Calculated properties

According to r2SCAN+rVV10, SiS2 [P21/c] has an incompressibility of 19 GPa. At the r²SCAN level, the neutral nitrogen vacancy in Nb₃GaN [Cmcm] (at the N-rich extreme) shows a formation enthalpy of 3.08 eV. At the HSE level, Na2Ca2(CO3)3 [Amm2] shows a computed E_gap of 6.66 eV. Experiment gives it an optical gap of 6.05 eV (powder, UV cutoff edge in diffuse reflectance). At the HSE level, pyrochlore Lu2Ge2O7 [Fd-3m] shows an E_f of -2.68 eV atom⁻¹. According to r²SCAN, BaAg2SnS4 [I222] (gap: HSE06, wavelength: 589, thickness: 500) has a computed Kane parameter Ep for the transition across the lowest direct bandgap of 0.08 eV. According to r²SCAN, a single rhenium impurity atom in PtB [R3̄m] has an E_sol(Re_Pt) of 0.74 eV, a Pt-site substitutional solution enthalpy of Re at solute saturation of 2.12 eV, a ΔV per Re-for-Pt substitution of -1.1 Å3 and a Re_Pt–vacancy binding energy of 0.07 eV. According to the study of a defect (r2SCAN+rVV10, against HSE06's band edges, with one trapped carrier's self-interaction removed), copper incorporated on the mercury sublattice in cinnabar-type HgSe [P3₂21] has a defect formation energy at mid-gap under the most favorable growth conditions of 0.56 eV. At the HSE06+TS (on r2SCAN+U+rVV10's structures) level, Cr₂Ta₂O₁₁ [R3̄m] (scheme: MBD-FI, parts: layers) shows a HSE06+TS exfoliation energy of 28.0 meV/Å².